Task: estimate the DFT-PBEsol result for trigonal Cu₂GaScO₄ (P3̄m1).
Answer: a-axis length 3.092 Å, lattice constant c 11.39 Å, mass per unit volume 5.383 g/cm^3, mean nearest-neighbour (NN) spacing 1.884 Å, shortest O–X distance (X in the first shell) 1.820 Å and distance from oxygen to the furthest atom in its first coordination sphere 2.032 Å

As measured, SnCu (P63/mmc) has a volume of 19.33 Å³/atom (diffraction).
Q: What does DFT-PBEsol give for NiAs-type SnCu?
A: The V/N is 18 Å^3/atom.

Task: estimate the DFT-PBE result for hexagonal ZrSiO₄ (P6̄m2).
Answer: electron band mass 0.67 m_e

Task: estimate the DFT-PBEsol result for trigonal Zn₂SSe (P3m1).
Answer: a-axis length 3.885 Å, lattice constant c 25.46 Å, mass per unit volume 4.827 g/cm^3, mean nearest-neighbour (NN) spacing 2.356 Å, shortest S–X distance (X in the first shell) 2.316 Å and distance from sulfur to the furthest atom in its first coordination sphere 2.357 Å

Q: What does DFT-PBEsol give for trigonal HgZnSTe (P3m1) (at 4.5 GPa)?
A: The softest optical mode frequency at q = 0 (negative if unstable) is -33.96 cm^-1.

Task: estimate the PBE+U result for LaBi2O4Cl (P4/mmm).
Answer: directional harmonic mean hole mass ⟨1/mh*⟩⁻¹ 1.113 m_e

Task: estimate the optB88-vdW result for SnPtS2Se2 (P2/m).
Answer: enthalpy of formation -0.5 eV per atom

Measurements on HfO2 (Fm-3m) find a volume of 11.15 Å³/atom (diffraction).
Q: What does PBE+SOC give for cubic HfO₂ (Fm3̄m)?
A: The V/N is 11 Å^3/atom.